Simulation summary

formula  symmetry  case  functional  remark  result  measured
Cu4PtAl5  P4/mmm  -  SOGGA11  -  D(E) averaged from about 0.2 eV below to about 0.2 eV above E_F 0.253 states/eV per atom  -
cubic YbAu2  #227  -  PET-OMat-S (machine-learned potential)  -  minimum optical phonon frequency ω_min at the Γ point (imaginary modes negative) -43.66 cm^-1  -
rhombohedral Ag3Mn3VS8  #166  -0.75% (0001) biaxial strain  BEEF-vdW  -  D(E) averaged from about 0.4 eV below to about 0.4 eV above E_F 0.544 states/eV per atom; spin polarisation near the Fermi level 21.97 %; largest local magnetic moment (spin contribution) 3.250 Bohr magnetons  -
tetragonal LiCd3Ta2Pd18  #107  -  PET-OMAD-S (machine-learned potential)  -  modulus of rigidity (Hill average) 62.42 GPa; VRH Young's modulus 166.8 GPa; stiffness matrix element C11 282.5 GPa; stiffness matrix element C12 90.64 GPa; stiffness matrix element C13 142.7 GPa; stiffness matrix element C33 209.9 GPa  -
BaCdIrZn6  P3m1  -  r²SCAN  without LO-TO splitting  ω_max(Γ) 179 cm^-1  -
cubic FeSi2  #225  +0.5% (111) biaxial strain  PBEsol  -  average volume per atom 13 A^3/atom  unstrained FeSi2 (P4/mmm): volume = 12.88 Å³/atom (diffraction)
tetragonal Zr5Au4Co  #123  -  SevenNet-l3i5 (machine-learned potential)  -  minimum optical phonon frequency ω_min at the Γ point (imaginary modes negative) 18.79 cm^-1  -
monoclinic KH2PO3S  #8  +1% (001) biaxial strain  vdW-DF  -  energy difference ΔE with respect to the unstrained lattice 0.537 meV/atom; mean in-plane normal stress in the tension-positive convention 0.569 GPa  -
trigonal CdHg2Te3  #164  -  mBEEF  -  average volume per atom 28 A^3/atom  -
He  Fm-3m  at 4 GPa  mTASK  -  calculated E_gap 29.2 eV  -
monoclinic Mn3AsCl2Br  #6  with the lattice vectors of Cd3AsCl2Br  PBEsol  -  mean nearest-neighbour distance 2.492 Å; average distance from the Mn site to its 4 nearest neighbors 2.569 Å  -
rhombohedral Sc8ZrP6  #148  pressurized to 1.5 GPa  r²SCAN  -  D(E) averaged from about 0.4 eV below to about 0.4 eV above E_F 0.442 states/eV per atom; modulus of rigidity (Hill average) 48.40 GPa; VRH Young's modulus 120.6 GPa; stiffness matrix element C11 155.4 GPa; stiffness matrix element C12 59.10 GPa; stiffness matrix element C13 53.38 GPa  -